Computed values

- intermetallic PtAgCu₄ [Cm]: PBEsol electronic density of states near the Fermi level (within about 0.2 eV) 0.307 states/eV per atom
- iron boride FeB [Cmcm]: PBEsol electronic density of states near the Fermi level (within about 0.2 eV) 0.793 states/eV per atom, average vF 2.591 10⁵ m/s, spin polarization P close to the Fermi level -49.96 %, largest atomic spin magnetic moment 1.258 Bohr magnetons, unscreened plasma energy averaged over polarisation directions 4.740 eV, ρ × λ (directional average) 6.808 10⁻¹⁶ Ω m²; vs expt.: FeB (Pnma): ordered moment = 1.1 μB (for Fe, 4 K, magnetisation)
- hcp Y [P63/mmc]: PBEsol electronic density of states near the Fermi level (within about 0.2 eV) 1.945 states/eV per atom
- TaWS₂Se₂ [P3m1]: rev-vdW-DF2 electronic density of states near the Fermi level (within about 0.2 eV) 0.436 states/eV per atom
- ordered Ni₂Ge₀.₅Si₀.₅ [C2/m], P = 6 GPa: r2SCAN electronic density of states near the Fermi level (within about 0.2 eV) 0.342 states/eV per atom
- intermetallic Ir₃Ga [Pm-3m]: AM05 electronic density of states near the Fermi level (within about 0.2 eV) 1.113 states/eV per atom, average vF 3.050 10⁵ m/s, G_Hill 100.0 GPa, Young's modulus (Voigt–Reuss–Hill average) 270.9 GPa, stiffness matrix element C11 380.6 GPa, stiffness matrix element C12 275.2 GPa
- TaWC2 [P4/mmm]: r2SCAN electronic density of states near the Fermi level (within about 0.2 eV) 0.389 states/eV per atom, average vF 8.561 10⁵ m/s
- TaNBr [Cmmm], P = 6 GPa: revPBE electronic density of states near the Fermi level (within about 0.2 eV) 0.420 states/eV per atom
- ordered CuGaS₀.₅Se₁.₅ [P3m1]: PBE+D3(BJ) (remark: doubtful) electronic density of states near the Fermi level (within about 0.2 eV) 0.251 states/eV per atom
- lead silicide PbSi₂ [P3m1]: RPBE electronic density of states near the Fermi level (within about 0.2 eV) 0.102 states/eV per atom
- TaNbO4 [Cmmm], at 4 GPa: AM05 electronic density of states near the Fermi level (within about 0.2 eV) 0.454 states/eV per atom
- SbTaBi₂Cl₂ [P-6m2]: rev-vdW-DF2 electronic density of states near the Fermi level (within about 0.2 eV) 0.443 states/eV per atom
- ordered Hf₀.₂Zr₀.₄Ti₀.₄N [R3m], +1.5% biaxial strain parallel to (0001): vdW-DF-cx electronic density of states near the Fermi level (within about 0.2 eV) 0.392 states/eV per atom
- Hf4ZrCN4 [R3m]: PBEsol electronic density of states near the Fermi level (within about 0.2 eV) 0.309 states/eV per atom
- cubic ReO₃, P = 15 GPa: PBEsol (remark: doubtful) electronic density of states near the Fermi level (within about 0.2 eV) 0.207 states/eV per atom
- iron selenide FeSe [P4/nmm]: LDA (remark: doubtful) electronic density of states near the Fermi level (within about 0.2 eV) 0.722 states/eV per atom, average vF 2.640 10⁵ m/s, relative total energy (P63/mmc phase taken as zero) -130.6 meV atom⁻¹
- InGa₂As₂Bi [P3m1], in the InGa₂Sb₂Bi lattice: LDA electronic density of states near the Fermi level (within about 0.2 eV) 0.098 states/eV per atom
- zirconium nitride ZrN [Fm-3m], in the NbN lattice: SCAN electronic density of states near the Fermi level (within about 0.2 eV) 0.288 states/eV per atom
- tantalum zirconium carbide TaZrC [P3m1]: revTPSS electronic density of states near the Fermi level (within about 0.2 eV) 0.973 states/eV per atom, average vF 2.890 10⁵ m/s
- intermetallic RuFe₂Ni [P4/mmm]: PBEsol electronic density of states near the Fermi level (within about 0.2 eV) 1.215 states/eV per atom, average vF 2.288 10⁵ m/s, spin polarization P close to the Fermi level -11.79 %, largest atomic spin magnetic moment 2.241 Bohr magnetons
- rock-salt VC [Fm-3m]: WC electronic density of states near the Fermi level (within about 0.2 eV) 0.554 states/eV per atom, average vF 4.721 10⁵ m/s
- nickel vanadium sulfide NiVS₄ [P-6m2]: PBE+D3(BJ) electronic density of states near the Fermi level (within about 0.2 eV) 0.596 states/eV per atom, spin polarization P close to the Fermi level -34.96 %, largest atomic spin magnetic moment 0.414 Bohr magnetons
- WNbSe₂Te₂ [P3m1]: PBEsol (remark: doubtful: the average over energy may be far from the value at the Fermi level itself, and can even change the other way) electronic density of states near the Fermi level (within about 0.2 eV) 0.587 states/eV per atom
- RuAl [R-3m]: PBEsol electronic density of states near the Fermi level (within about 0.2 eV) 0.727 states/eV per atom, average vF 4.298 10⁵ m/s, relative total energy (P213 phase taken as zero) 115.7 meV atom⁻¹
- GaSbSe3, sheet, +2% biaxial strain in its plane: LDA (remark: doubtful) electronic density of states near the Fermi level (within about 0.2 eV) 0.255 states/eV per atom
- ScNbPS₂ [R3m]: PBE+D3(BJ) electronic density of states near the Fermi level (within about 0.2 eV) 0.451 states/eV per atom
- ordered AlW₀.₅Mo₀.₅ [C2/m], +2% equibiaxial strain in (001), other strain components zero: PBEsol electronic density of states near the Fermi level (within about 0.2 eV) 0.526 states/eV per atom, average vF 6.217 10⁵ m/s, strain energy per atom 17.01 meV atom⁻¹, mean in-plane stress σ∥ (positive = tensile) 8.791 GPa
- ordered In₀.₅Al₀.₅ [R-3m]: PBE (remark: doubtful: the k-mesh, or the interpolation on it, may be too coarse) electronic density of states near the Fermi level (within about 0.2 eV) 0.445 states/eV per atom, average vF 13.39 10⁵ m/s
- TiMoGe2Si2 [C2]: r2SCAN+rVV10 electronic density of states near the Fermi level (within about 0.2 eV) 0.403 states/eV per atom
- KCaWNbO6 [F-43m], at 7.5 GPa: PBE electronic density of states near the Fermi level (within about 0.2 eV) 0.232 states/eV per atom
- Ti₄Al₂CN [P-3m1]: PBEsol electronic density of states near the Fermi level (within about 0.2 eV) 0.429 states/eV per atom
- intermetallic LiRhIn₂ [Fm-3m]: r2SCAN electronic density of states near the Fermi level (within about 0.2 eV) 0.351 states/eV per atom, average vF 9.537 10⁵ m/s, G_Hill 41.74 GPa, Young's modulus (Voigt–Reuss–Hill average) 110.3 GPa, stiffness matrix element C11 127.5 GPa, stiffness matrix element C12 90.18 GPa